Simulation summary

- orthorhombic Cs2SnBr2I4 (Imm2), -0.8% [001] uniaxial strain: PW91 calculated band gap 0.5 eV [lab value: Cs2SnBr2I4 (alloy, Fm-3m): band gap = 1.4 eV (film, from diffuse reflectance spectra)]
- PbZnSeTe (R3m): PBE calculated band gap 0.4 eV
- KLaHfTiO6 (F-43m): HSE06 calculated band gap 3.9 eV
- orthorhombic SrTiO3 (Amm2), lattice parameters set to BaTiO3 values: HSEsol calculated band gap 3.8 eV [lab value: unstrained SrTiO3 (perovskite): band gap = 3.2 eV (approximate value)]
- hexagonal La2O3, under biaxial strain of -3% in the (0001) plane: LDA calculated band gap 3.6 eV [lab value: unstrained La2O3 (P-3m1): band gap = 5.4 eV (single crystal, optical absorption edge)]
- tetragonal ZrO2 (I4/m): PBE calculated band gap 4.0 eV [lab value: ZrO2 (phase not stated): band gap = 5.8 eV (gate oxide)]
- hexagonal ordered Ge0.75Si0.25 (P-6m2): GW (G₀W₀@PBEsol) calculated band gap 0.7 eV
- tetragonal ordered Mo0.5W0.5O3 (P4mm), under biaxial strain of +2.25% in the (001) plane: PBEsol (remark: doubtful: the gap is so narrow that the bands may be crossed or inverted) calculated band gap 0.1 eV
- orthorhombic MgZn2O3 (Cmc2_1), Cmc21-ordered, unlike-pair fraction 56%: PBE0@PBE calculated band gap 4.0 eV [lab value: MgZn2O3 (alloy, P63mc): band gap = 3.99 eV (film, optical transmission)]
- BiGa4AlN6 (P3m1): PW91 calculated band gap 0.0 eV
- AlPO4 (P63mc), +2.4% biaxial strain in the (0001) plane, other dimensions held: HSE06@PBE calculated band gap 6.9 eV [lab value: unstrained AlPO4 (phase not stated): optical gap = 8.1 eV]
- Sn2GeMgO4, sheet, +1.6% uniaxial strain along a shortest lattice vector, other dimensions held: HSE06@PBE calculated band gap 3.4 eV
- trigonal HfW4NbC6 (P3m1), lattice parameters set to HfTa4NbC6 values: WC calculated band gap 0.0 eV
- monoclinic Rb2GeS3 (C2/m): AM05 calculated band gap 2.1 eV
- monoclinic PtCu3Sn4 (P2/m), under biaxial strain of +2% in the (010) plane: PBE calculated band gap 0.0 eV
- orthorhombic BaSrSnTiO6 (Pmm2): GW (G₀W₀@PBE) calculated band gap 4.6 eV